Simulation summary

With r2SCAN, we obtain for Ba2CuCl6 (space group I4/mmm) a density of states within about 0.2 eV of the Fermi level of 0.328 states/eV per atom.
In the lab, WC (P-6m2) shows a volume of 10.38 Å³/atom (300 K, diffraction). With PET-MAD-S 1.6 (machine-learned potential), we obtain for tungsten carbide (space group Fm-3m) a volume of 10.3 Å³ per atom.
Calculations on Gd4SnPTe2 (space group Imma) (C2/m atomic arrangement with 62% mixed pairs) with r2SCAN (remark: doubtful) yield a density of states within about 0.4 eV of the Fermi level of 0.350 states/eV per atom.
With LDA, we obtain for calcium peroxide (space group I41/amd) a volume of 16.0 Å³ per atom.
With PBEsol, we obtain for CaCoF5 (space group C2/m) a volume of 14.5 Å³ per atom.
With PET-OMat-S (machine-learned potential), we obtain for Nd2FeCoO6 (space group P4/mmm) (at 5 GPa) a volume of 11.0 Å³ per atom.
Calculations on TiCoSi (space group P-62m) with MS-B86bl yield a theoretical band gap of 0.00 eV.
Calculations on ordered Sr0.25Ca0.75Au (space group P3m1) with PET-OMAD-S (machine-learned potential) yield an elastic constant C44 of 10.35 GPa, a Poisson's ratio (Hill average) of 0.367, a longitudinal speed of sound in a polycrystal of 2.487 km/s, a transverse speed of sound in a polycrystal of 1.141 km/s and an elastic Debye temperature of 124.8 K.
With r2SCAN, we obtain for Nb7Co6 mu phase (at 12 GPa) a change in volume of -4.731 %.
With r2SCAN, we obtain for Mn2AgAl3 (space group P4/mmm) (uniaxial strain ∥ [001]: -4.5%, transverse dimensions constant) a net magnetic moment of 0.93 μB per atom.
Calculations on ScAuGa (space group P-6m2) with PET-MAD-S 1.6 (machine-learned potential) yield a volume of 18.6 Å³ per atom.
Calculations on WVSi4C6 (space group P3m1) with HSE06 (remark: doubtful: it includes the strain energy of another functional's geometry) yield a formation energy of 0.04 eV per atom.
With MACE-MPA-0 (machine-learned potential), we obtain for ordered InTe0.5Se0.5 (space group Fmmm) (remark: without LO-TO splitting) a highest zone-center phonon frequency of 206 cm⁻¹.
Calculations on VPtAl (space group P63/mmc) (AFM, alternating (10-10) planes) with PBEsol yield a volume of 14.1 Å³ per atom.
Calculations on Co3Pt2 (space group P-3m1) ((0001) biaxial strain, ε = -1.5%) with EAM (force field) yield a volume of 12.7 Å³ per atom.
Calculations on PbMg2O3 (space group Immm) with MACE-MPA-0 (machine-learned potential) yield a volume of 12.9 Å³ per atom.
Calculations on MoTaS4 (space group Pmmn) with rVV10 yield a theoretical band gap of 0.00 eV.
With MACE-MPA-0 (machine-learned potential), we obtain for ordered Ta0.2Nb0.8 (space group C2/m) (remark: without LO-TO splitting) a highest zone-center phonon frequency of 176 cm⁻¹.
With r2SCAN, we obtain for Ta4N5 (space group I4/m) ((100) biaxial strain, ε = -1%) a volume of 11.1 Å³ per atom.
Calculations on WCrSi4C6 (space group P3m1) (+1.6% biaxial strain in the (0001) plane) with MS0 yield a theoretical band gap of 0.00 eV.
Calculations on IrNi3Ge2Si2 (space group Pm) (-1.2% uniaxial strain parallel to [001]) with PBEsol yield a volume of 13.1 Å³ per atom.
As measured, InSb (zinc blende, F-43m) has a highest zone-centre phonon of 180 cm⁻¹ (Raman spectroscopy). With PBEsol, we obtain for B1 indium antimonide (remark: without LO-TO splitting) a highest zone-center phonon frequency of 108 cm⁻¹.
With PBEsol+DMFT, we obtain for D023 MnPd3 (space group I4/mmm) ((100) biaxial strain, ε = -1%) a largest lasting moment of a d shell in the paramagnet of 4.108 μB and a largest instantaneous moment of a d shell of 4.186 μB.
With HSE06, we obtain for In2Al4As5Sb (space group P3m1) (-0.5% biaxial strain in the (0001) plane) a volume of 25.5 Å³ per atom.
Calculations on Mg2SnSiN4 (space group I-42m) (+0.5% uniaxial strain parallel to [001]) with r2SCAN yield an onset of strong absorption (10 per μm) of 3.865 eV, a reflectance at 589 nm of 16.29 %, a refractive index at 589 nm of 2.354, an extinction coefficient at 589 nm of 0.000, a refractive index at 193 nm of 2.291 and an extinction coefficient at 193 nm of 1.034.
Calculations on K2CdGeTe4 (space group I-42m) with HSE06 yield a theoretical band gap of 1.35 eV.
With WC, we obtain for NbMo7 (space group P4/mmm) (at 5 GPa) a density of states within about 0.2 eV of the Fermi level of 0.545 states/eV per atom.
Calculations on NiAl3 (space group Pmmm) (+1.6% biaxial strain in the (001) plane, other dimensions held) with EAM (force field) (remark: without LO-TO splitting) yield a highest zone-center phonon frequency of 362 cm⁻¹.
Experimentally, CrAu4 (I4/m) has an ordered moment of 3.2 μB (Au4X structure, for Cr, literature magnetic measurement). With rMS-RPBEl, we obtain for CrAu4 (space group I4/m) a density of states within about 0.2 eV of the Fermi level of 0.462 states/eV per atom, a spin polarisation near the Fermi level of 28.51 % and a largest spin moment on one atom of 3.678 μB.
Calculations on Si2CO6 (space group C2) with GW (G0W0 from PBEsol) yield a theoretical band gap of 9.17 eV.
With HSE06, we obtain for Lu2AsTe (space group P3m1) a theoretical band gap of 0.00 eV.
With r2SCAN, we obtain for Ti2WAl2 (space group C2/m) (+2.4% biaxial strain in the (001) plane) a theoretical band gap of 0.00 eV.